Computed values

B5N2P2As (Cm, #8) was studied in HSE06, where its atomic volume equals 9 A^3/atom. Within r2SCAN+D3(BJ), SnZn2Te4 (I-4, #82) is found to have an atomic volume of 31 A^3/atom. Within MACE-MPA-0+D3(BJ) (machine-learned potential), BeO (P42/mnm) (+1.5% uniaxial strain along [100]) is found to have an atomic volume of 7 A^3/atom. Experiment gives unstrained BeO (P42/mnm) a volume of 6.97 Å³/atom (diffraction). Zn3HgS2Te2 (P3m1, #156) was studied in Stillinger-Weber (force field), where its atomic volume equals 25 A^3/atom.